First-principles data

Calculations on the neutral Se vacancy (V_{Se}) (site 2 of 6) in Pb₆SnSSe₆ in #8 (periodic cell with 42 atoms) with HSEsol yield a calculated max. energy gap near EF of 0.446 eV and a calculated electronic gap between occupied and empty levels of 0.446 eV.
With HSE06, we obtain for BaHfS3 in R-3c a calculated max. energy gap near EF of 1.983 eV and a calculated electronic gap between occupied and empty levels of 1.983 eV.
Calculations on RbTlI₂ in #160 with HSE06 yield a calculated max. energy gap near EF of 3.676 eV and a calculated electronic gap between occupied and empty levels of 3.676 eV.
Calculations on MnTe in #119 with r²SCAN+SOC yield a calculated max. energy gap near EF of 1.707 eV and a calculated electronic gap between occupied and empty levels of 1.707 eV. As measured, MnTe (NiAs type, P63/mmc) has a band gap of 1.3 eV (bulk crystal).
Calculations on Co₂MoSi₃ in #160 with sX-LDA yield a calculated max. energy gap near EF of 0.397 eV and a calculated electronic gap between occupied and empty levels of 0.397 eV.
With HSE06, we obtain for the neutral Fe vacancy (V_{Fe}) in LiLa₂FeO₆ in #148 (periodic cell with 40 atoms) (remark: not the ground state) a calculated max. energy gap near EF of 1.895 eV, a calculated electronic gap between occupied and empty levels of 1.895 eV, a net spin magnetisation per cell of 14 μB and a maximum local spin moment of 2.792 μB.
Calculations on the neutral Mg vacancy (V_{Mg}) in zincblende MgS (periodic cell with 54 atoms) with vdW-DF-C09 yield a calculated max. energy gap near EF of 3.039 eV and a calculated electronic gap between occupied and empty levels of 0.000 eV.
Calculations on neutral Ge on the As site (Ge_{As}) (site 4 of 4) in a sheet of GeAs₂ (periodic cell with 48 atoms) with WC (remark: doubtful: the moment doesn't fit the electron count, so bands are partly filled on this k-mesh) yield a calculated max. energy gap near EF of 0.685 eV and a calculated electronic gap between occupied and empty levels of 0.000 eV.
Calculations on a neutral H interstitial defect (Hᵢ) in RbPbSbCl₆ in #149 (periodic cell with 27 atoms) with DD-RSH-CAM (remark: doubtful) yield a calculated max. energy gap near EF of 3.300 eV.
Calculations on RbTlC2O6 in R-3 with HSE06 yield a calculated max. energy gap near EF of 3.377 eV and a calculated electronic gap between occupied and empty levels of 3.377 eV.
Calculations on 1T-TiS₂ with sX-LDA yield a calculated max. energy gap near EF of 0.359 eV and a calculated electronic gap between occupied and empty levels of 0.359 eV. Measurements on it find a band gap of 0.3 eV (give or take 0.1, an indirect gap, at an unstated temperature, by angle-resolved photoemission, on a nearly stoichiometric sample).
With HISS, we obtain for vanadium at the Hf position in Hf₂MoO₆ in #12 (12.5% V substitution) (remark: doubtful: the cells may differ in a second way, such as a distortion that only some of them made, so their differences needn't come from the stated change) a calculated max. energy gap near EF of 2.325 eV and a calculated electronic gap between occupied and empty levels of 2.325 eV.
Calculations on Ag2Mo2O7 in P-1 with r²SCANh (remark: doubtful: this method may have relaxed the cell to another structure than the given one) yield a calculated max. energy gap near EF of 2.739 eV and a calculated electronic gap between occupied and empty levels of 2.739 eV. In experiments on Ag2Mo2O7 (P-1), the band gap is 2.63 eV (diffuse reflectance).
Calculations on K at the Cs position (K_{Cs}) in Cs₂CdPb in #63 (6.25% K substitution) with DD-RSH-CAM (remark: doubtful: the k-mesh, or the interpolation on it, may be too coarse) yield a calculated max. energy gap near EF of 0.645 eV and a calculated electronic gap between occupied and empty levels of 0.645 eV.
Calculations on CaSc₄NiO₈ in #160 with RS-DDH yield a calculated max. energy gap near EF of 5.299 eV, a calculated electronic gap between occupied and empty levels of 5.299 eV and a maximum local spin moment of 1.727 μB.
Calculations on LaPbO₂Cl in #11 with HSE12 yield a calculated max. energy gap near EF of 4.567 eV and a calculated electronic gap between occupied and empty levels of 4.567 eV.